Within PBE, Ta5GeB2 [I4/mcm] is found to have a net spin moment of 0.00 μ_B/atom. Within r²SCAN, Mg2SrAs2 [P-3m1] (spin-restricted) is found to have a bulk elastic modulus of 52 GPa. alpha-Bi2Mg3 [P-3m1] was studied in HSE06, where its calculated energy gap equals 0.20 eV. In the lab, Bi2Mg3 (amorphous) shows an optical gap of 0.15 eV (film, possibly lowered by composition fluctuations, optical measurements). Within r2SCAN+rVV10, ArNiF4 [P2_1/c] (spin-restricted) is found to have a V/N of 14.9 Å^3/atom. Within r²SCAN, MoSi2-type CuHf2 is found to have a net spin moment of 0.00 μ_B/atom. Within r²SCAN, Al2CdNbZr3 [Pmmm] is found to have a net spin moment of 0.00 μ_B/atom. CaAl2O4 [Fd-3m] was studied in r²SCAN, where its E_form equals -3.18 eV/atom. When CaAl2O4 (P21/c) is measured, the formation enthalpy is -2320 kJ/mol (298 K, thermochemical tables). KLaCoO3 [P4/mmm] was studied in r2SCAN+U, where its E_form equals -2.25 eV/atom.